DFT results

CdZn5SSe5 [Cm, #8] by Stillinger-Weber (force field) -> mean atomic volume 23.1 Å3/atom
Hf3Mo2WN6 [R32, #155] by r2SCAN+SOC -> mean atomic volume 12.6 Å3/atom
NaTe [R3m, #160] by vdW-DF2 -> mean atomic volume 34.4 Å3/atom
RbKLiAs [P21/m] by PBEsol -> mean atomic volume 31.2 Å3/atom
cinnabar (mercuric sulfide), uniaxial [0001] strain of +1.5% by SCAN+rVV10 -> mean atomic volume 24.6 Å3/atom; vs experiment: unstrained HgS (P3221): volume = 23.55 Å³/atom (diffraction)
LaYMn2Co2P4 [C222] by PBEsol -> mean atomic volume 14.4 Å3/atom
V3GaO6 [R3] by MACE-MPA-0 (machine-learned potential) -> mean atomic volume 10.5 Å3/atom
CaAl2Ge2O8 [P-3, #147] by SevenNet-l3i5 (machine-learned potential) -> mean atomic volume 14.2 Å3/atom
NiVF6 [R-3] by SevenNet-l3i5 (machine-learned potential) (remark: not the ground state) -> mean atomic volume 13.7 Å3/atom
Ti3Bi2 [R-3m, #166] by LDA -> mean atomic volume 20.1 Å3/atom
Ag4Al3 [Immm, #71], biaxially strained by -2% in the (001) plane by BEEF-vdW -> mean atomic volume 16.9 Å3/atom
Co2HfSi2 [I4/mmm, #139] by HSE06 -> mean atomic volume 13.0 Å3/atom
Pd6FeCoAg4 [I4/mmm, #139] by HSE12 (remark: not the ground state) -> mean atomic volume 15.6 Å3/atom
PdAuSn4 [P4/mmm, #123] by r2SCAN -> mean atomic volume 23.9 Å3/atom
Na2HgSiS3Te [Cm, #8] by r2SCAN -> mean atomic volume 25.5 Å3/atom
scheelite-type yttrium orthovanadate, uniaxial [001] strain of +1% by PET-OMat-S (machine-learned potential) -> mean atomic volume 12.2 Å3/atom; vs experiment: unstrained YVO4 (I41/amd): volume = 13.28 Å³/atom (diffraction)
MnZn2CoSe4 [P-42m, #111], uniaxial [001] strain of +1.5% by MACE-MPA-0 (machine-learned potential) (remark: doubtful: it relaxed to a cell whose proportions differ from the given one's by over 8%) -> mean atomic volume 23.3 Å3/atom
WVN2 [P-6, #174] by r2SCAN -> mean atomic volume 9.4 Å3/atom
CuAuCdSiTe4 [I-4, #82] by HSE06 -> mean atomic volume 29.5 Å3/atom
Ni2AgGe [P4/mmm, #123] by PBEsol -> mean atomic volume 12.8 Å3/atom
Heusler MnCo2Si by BLYP -> mean atomic volume 11.6 Å3/atom; vs experiment: volume = 11.09 Å³/atom (diffraction)
Sc2OSeF2 [R-3m, #166] by PET-OMat-S (machine-learned potential) -> mean atomic volume 13.6 Å3/atom
GeSi2 [I41/amd] by LDA -> mean atomic volume 20.5 Å3/atom
Pb2Zn5S5Te2 [R3m, #160] by HSE06 -> mean atomic volume 26.4 Å3/atom
Ba8PdPtP2 [C2/m, #12] by SevenNet-0 (machine-learned potential) -> mean atomic volume 52.3 Å3/atom
AgAu2AsS4 [I-42m, #121] by PET-OMAD-S (machine-learned potential) -> mean atomic volume 21.7 Å3/atom
Al6Si5 [R-3c], -1.6% biaxial strain in the (0001) plane by MACE-MPA-0 (machine-learned potential) -> mean atomic volume 19.0 Å3/atom
TiNb3Al4 [Pm] by r2SCAN -> mean atomic volume 16.6 Å3/atom
MnP (manganese phosphide) [Cmcm, #63] by PBEsol -> mean atomic volume 11.1 Å3/atom; vs experiment: MnP (Pnma): volume = 12.34 Å³/atom (diffraction)
rock salt zirconium monocarbide, biaxially strained by -1.5% in the (110) plane by PBEsol -> mean atomic volume 12.4 Å3/atom; vs experiment: unstrained ZrC (Fm-3m): volume = 12.98 Å³/atom (298 K, diffraction)
Cd3ZnS2Se2 [R3m, #160] by PBEsol -> mean atomic volume 24.9 Å3/atom
B1 aluminium phosphide by PET-OMat-S (machine-learned potential) -> mean atomic volume 16.2 Å3/atom